In the lab, GaP (F-43m) shows a shear modulus of 55.3 GPa (isotropic average of measured elastic constants), a Young's modulus of 142.9 GPa (zincblende, isotropic polycrystal average), a C11 of 141.2 GPa (zincblende, single crystal, 300 K, n-type, 1-8e16 cm-3), a C12 of 62.53 GPa (zincblende, single crystal, 300 K, n-type, 1-8e16 cm-3) and a C44 of 70.33 GPa (single crystal, 300 K). When GaP is calculated with vdW-DF-cx, the Voigt–Reuss–Hill shear modulus is 52.17 GPa, the E_VRH is 129.4 GPa, the c11 is 131.7 GPa, the c12 is 58.76 GPa and the c44 is 66.34 GPa.
When B32 LiAl (ε_biax = -0.75% in the (001) plane) is calculated with PBEsol, the lowest ω_opt(Γ) (< 0 if imaginary) is 271.7 cm^-1.
When LiFeC₂O₆ (space group R32, #155) is calculated with PET-OMat-S (machine-learned potential), the cell volume per atom is 10.1 Å^3/atom.
Measurements on ZnGeN2 (Pna21) find a volume of 11.40 Å³/atom (diffraction). When orthorhombic ZnGeN₂ (space group Pna2₁, #33) is calculated with PET-MAD-S 1.6+D3(BJ) (machine-learned potential), the cell volume per atom is 11.2 Å^3/atom.
When unstrained MoTe2 (P63/mmc) is measured, the volume is 24.96 Å³/atom (diffraction). When 2H-MoTe₂ (space group P6₃/mmc, #194) (ε_biax = -1.5% in the (0001) plane) is calculated with optB88-vdW, the cell volume per atom is 26.0 Å^3/atom.
When Zr₅C₂P₃ (space group R3̄m, #166) is calculated with PBEsol, the cell volume per atom is 15.8 Å^3/atom.
Experimentally, unstrained Ga2O3 (corundum, R-3c) has a smallest direct gap of 5.32 eV. When α-Ga2O3 (space group R-3c) (+2.4% biaxial strain in the (0001) plane) is calculated with LAK, the calculated Eg^dir is 3.551 eV.
We ran r2SCAN+D3(BJ) on W₄SeTe₇ (space group Pm, #6) (ε_biax = +4.5% in the (001) plane) and found that its calculated electronic band gap is 0.00 eV.
We ran PBE on NaP₂BiSe₆ (space group P2₁, #4) (ε_biax = -0.5% in the (001) plane) and found that its maximum distance from Bi to its first-shell neighbors is 3.177 Å and its relative change in the (001) interplanar spacing is 0.472 %.
We ran PBEsol on rutile SnO₂ (space group P4₂/mnm, #136) (-3% [001] uniaxial strain) and found that its mean transverse strain ε_trans is 1.122 %.
We ran LDA on Mn₂PdAu (space group Fm3̄m, #225) (remark: not the ground state) and found that its ρ is 11.76 g/cm³, its avg. NN distance rNN is 2.666 Å, its a-axis length is 6.157 Å and its ⟨dNN⟩ (Mn site, 8-fold coordination) is 2.666 Å.
We ran r2SCAN+D3(BJ) on Sc₂InN₃ (space group P3̄m1, #164) (ε_biax = +3% in the (0001) plane) and found that its cell volume per atom is 12.2 Å^3/atom.
We ran SevenNet-l3i5 (machine-learned potential) on CdMnO₂ (space group R3̄m, #166) and found that its lowest ω_opt(Γ) (< 0 if imaginary) is 108.9 cm^-1.
When Ta4Co6RhCu (space group Cm) is calculated with PBEsol, the ρ is 13.53 g/cm³, the avg. NN distance rNN is 2.468 Å, the a-axis length is 8.369 Å, the cell parameter along the b axis is 4.761 Å, the c-axis lattice parameter is 7.664 Å and the β angle of the conventional unit cell is 90.48 °.
When HfTiNbN₃ (space group Imm2, #44) ([010], [100] shear strain component = +1.5%) is calculated with PBEsol, the density of electronic states g(E) within roughly 0.2 eV on either side of the Fermi level is 0.363 states/eV per atom, the elastic strain energy is 0.984 meV atom⁻¹ and the shear stress is 1.985 GPa.
When Al2AsN (space group P4/mmm) is calculated with LDA (VWN), the density of electronic states g(E) within roughly 0.2 eV on either side of the Fermi level is 0.171 states/eV per atom and the average Fermi velocity is 3.741 10⁵ m/s.